Calculated properties

| compound | symmetry | case | method | remark | result | measured |
|---|---|---|---|---|---|---|
| rhombohedral MgZnS2 | #160 | -4.5% biaxial strain in the (0001) plane, other dimensions held | PBEsol | - | calculated energy gap 2.67 eV | - |
| rhombohedral Ga5In2As4Sb3 | #160 | - | PBEsol | - | calculated energy gap 0.00 eV | - |
| CaIn4BiSb | Cm | - | PET-MAD-S 1.6 (machine-learned potential) | doubtful: it relaxed to a cell whose proportions differ from the given one's by over 8% | E_form -0.23 eV atom⁻¹ | - |
| hexagonal ScNiMg | #189 | - | PET-OMat-S (machine-learned potential) | - | single-crystal elastic constant C44 40.72 GPa; Poisson's ratio (Hill) 0.375; aggregate compressional wave velocity VP 5.136 km/s; polycrystalline transverse sound velocity 2.297 km/s; Debye temperature from elastic constants 296.3 K | - |
| monoclinic SnGe | #12 | at 4 GPa | PBEsol | - | lowest zone-center optical phonon frequency (negative if imaginary) 33.32 1/cm | - |
| diamond cubic Sn | - | -3% uniaxial strain along [110] | PET-MAD-S 1.6 (machine-learned potential) | - | V/N 35.1 Å³/atom | unstrained Sn (Fd-3m): volume = 34.19 Å³/atom (diffraction) |
| tetragonal Pd7In | #139 | - | PBEsol | - | V/N 15.1 Å³/atom | - |
| trigonal Be2CdZn3Te6 | #156 | +4.5% shear strain between [1-100] and [11-20] | optPBE-vdW | - | calculated energy gap 0.98 eV | - |